Calculated properties

Crystal & Space group & Method & Remark & Result & expt. \\
\hline
Rb2CrMnAs2 & Pccm, orthorhombic & r2SCAN+rVV10 & - & largest atomic magnetic moment 4.02 Bohr magnetons; J_s 0.00 T; abs(P(E_F)) 0.0 %; energy of the lowest non-ferromagnetic order relative to the ferromagnetic state -173 meV per magnetic atom & - \\
Ca3MnS4 & R-3m, rhombohedral & hybrid DFT (HSE06) & - & decrease in HSE06 E_g on switching to the FM configuration 0.42 eV; FM-state bandgap (HSE06) 2.68 eV & - \\
CsCd3ScS5 & R3m, rhombohedral & DFT (r2SCAN) & - & volume per atom 25.7 Å3/atom & - \\
MoRuAs2 & Pmn21 & DFT (r2SCAN) & - & volume per atom 15.7 Å3/atom & - \\
NbO(PO4) & C2, monoclinic & G0W0 with the Bethe-Salpeter equation (from r2SCAN) & estimated for the indirect exciton, with the direct one at 4.55 eV & calculated optical bandgap at the G0W0/BSE level 4.31 eV & - \\
LaOs2O6 & P21/m & DFT (r2SCAN) & - & largest atomic magnetic moment 0.41 Bohr magnetons; J_s 0.00 T; abs(P(E_F)) 0.0 %; energy of the lowest non-ferromagnetic order relative to the ferromagnetic state -22 meV per magnetic atom & - \\
Ni2P2O7 & C2/m & r2SCAN+rVV10 & - & largest atomic magnetic moment 1.69 Bohr magnetons; J_s 0.00 T; energy of the lowest non-ferromagnetic order relative to the ferromagnetic state -8 meV per magnetic atom & - \\
RbNaFe2O4 & Pc & DFT (PBE) & - & largest atomic magnetic moment 3.19 Bohr magnetons; J_s 0.00 T; energy of the lowest non-ferromagnetic order relative to the ferromagnetic state -651.6 meV per magnetic atom & - \\
Li3RhSi & Cmcm, orthorhombic & r2SCAN+rVV10 & - & crystallographic density D_x 3.51 g/cm3; E_hull (compound itself excluded from the hull) 27 meV per atom; cohesive energy 3.54 eV per atom; D(E_F) 0.28 per eV per atom & - \\
MnAl2Te4 & I-42m, tetragonal & r2SCANh & - & largest atomic magnetic moment 4.46 Bohr magnetons; J_s 0.00 T & - \\
anti-K2NiF4-type Ca4Bi2O & - & DFT (r2SCAN) & - & crystallographic density D_x 5.33 g/cm3; E_hull (compound itself excluded from the hull) -73 meV per atom; cohesive energy 3.98 eV per atom & - \\
YBi2O4Br & P4/mmm, tetragonal & r2SCAN+rVV10 & - & volume per atom 17.1 Å3/atom & volume = 17.10 Å³/atom (diffraction) \\